1. hcp Cu: GFN1-xTB (tight binding) lowest optical phonon at the zone centre (negative if imaginary) 66.40 cm⁻¹
2. Ge2Bi2STe4 (R3m): r2SCAN+rVV10 (remark: doubtful: it includes the strain energy of another functional's geometry) formation energy -0.14 eV/atom
3. GeS, two-dimensional (2D) nanosheet, -0.5% biaxial strain in its plane: PBE ionization potential 4.99 eV
4. Li (Fm-3m): LDA elastic constant C44 11.91 GPa, Poisson's ratio (Hill average) 0.324 [expt.: Li (Im-3m): Poisson's ratio 0.346 (Voigt-Reuss-Hill average of measured elastic constants)]